TlSe-type In0.5Ga0.5Te(100) surface (8.3 Å film) was studied in TM, where its calculated smallest direct gap equals 0.660 eV.
Within LDA, the (110) surface of InGaSb2 (space group Pmc21) (11.6 Å film) is found to have a calculated smallest direct gap of 0.570 eV. In the lab, bulk Ga0.5In0.5Sb (alloy, F-43m) shows a band gap of 0.43 eV.
Within PBEsol, CsKZnSn (space group Ama2) is found to have a calculated smallest direct gap of 0.759 eV.
Within mTASK, the (100) surface of CsRbPdS2 (space group Imm2) (11.0 Å film) is found to have a calculated smallest direct gap of 0.849 eV.
ordered Hf0.5Zr0.25Ti0.25Se2 (space group P2/m, #10) was studied in HISS+SOC, where its calculated smallest direct gap equals 1.002 eV.
Within r2SCAN, TlRbS(11-20) surface (space group P3m1, #156) (8.6 Å film) is found to have a calculated smallest direct gap of 2.072 eV.
GaCuOS(001) surface (space group P21/c, #14) (14.7 Å film) was studied in HSEsol, where its calculated smallest direct gap equals 1.789 eV.
Sn2ZrS2Se4 (space group Cm, #8) was studied in HSE12s, where its calculated smallest direct gap equals 1.539 eV.
ordered In0.75Ga0.25Te0.125Se0.875 (space group Cm, #8) was studied in HSE06+D3, where its calculated smallest direct gap equals 1.247 eV.
The (110) surface of AgHS (space group Ama2) (4.3 Å film) was studied in r2SCAN, where its calculated smallest direct gap equals 2.986 eV.
AlGaNSb(010) surface (space group Cc, #9) (11.2 Å film) was studied in HSE06, where its calculated smallest direct gap equals 1.261 eV.
Within HSE06, the (010) surface of Rb3LaCl6 (space group C2/m) (12.0 Å film) is found to have a calculated smallest direct gap of 5.886 eV.
ordered Si0.5Ge0.25Sn0.25(100) surface (space group Ama2, #40) (10.0 Å film, hydrogen-capped) was studied in HSE06, where its calculated smallest direct gap equals 1.392 eV.
Within PBEsol, AlBa2SiP (space group P21/m, #11) (remark: doubtful: the gap is so narrow that the bands may be crossed or inverted) is found to have a calculated smallest direct gap of 0.271 eV.
A freestanding sheet of ordered W0.5Mo0.5SSe (space group C2/m, #12) (1 layer) was studied in HSEsol, where its calculated smallest direct gap equals 2.177 eV. When W0.5Mo0.5SSe (alloy, P63/mmc) is measured, the optical gap is 1.74 eV (nanostructure, UV-Vis absorbance).
PbCs2Br4(100) surface (space group C2/m, #12) (6.2 Å film) was studied in r2SCAN, where its calculated smallest direct gap equals 3.765 eV.